* Sn$_{2}$Na$_{3}$ClF$_{6}$ [R-3c], on the r2SCAN structure: HSE06 with spin-orbit coupling computed bandgap 4.21 eV [expt.: band gap = 3.88 eV (UV-vis-NIR diffuse reflectance)]
* zinc-blende GaN [F-43m]: HSE06+D3 computed bandgap 3.17 eV [expt.: band gap = 3.3 eV (zincblende, 0 K)]
* Ce2O3 [P-3m1], on the r2SCAN+U structure: HSE computed bandgap 2.95 eV [expt.: band gap = 2.4 eV]
* Gd$_{2}$O$_{3}$ [Ia-3], on the r2SCAN structure: CAM-B3LYP computed bandgap 8.23 eV [expt.: band gap = 5.4 eV (cubic)]
* CuLaOTe [P4/nmm], on the r2SCAN structure: HSE computed bandgap 2.19 eV [expt.: band gap = 2.4 eV (powder, optical measurement)]
* alpha-V2O5 [Pmmn]: HSE06+D3 computed bandgap 3.55 eV [expt.: optical gap = 2.3 eV (orthorhombic layered (Pmmn), single crystal, 300 K, transmission EELS)]
* Ga2SnGeS6 [Fdd2], on the r2SCAN+rVV10 structure: HSE computed bandgap 2.21 eV
* YLF (YLiF$_{4}$): SCAN computed bandgap 8.82 eV [expt.: band gap = 10.3 eV (scheelite, single crystal)]
* LuNaS$_{2}$ [R-3m], on the r2SCAN structure: mBJ computed bandgap 3.43 eV
* B1 SrTe: HSEsol computed bandgap 2.32 eV [expt.: smallest direct gap = 3.6 eV (optical spectroscopy)]
* CaC2-type BaO$_{2}$: r2SCAN0 computed bandgap 4.74 eV
* CsB$_{3}$O$_{5}$ [P2$_{1}$2$_{1}$2$_{1}$], on the r2SCAN structure: mTASK computed bandgap 9.49 eV [expt.: optical gap = 7.42 eV (absorption edge)]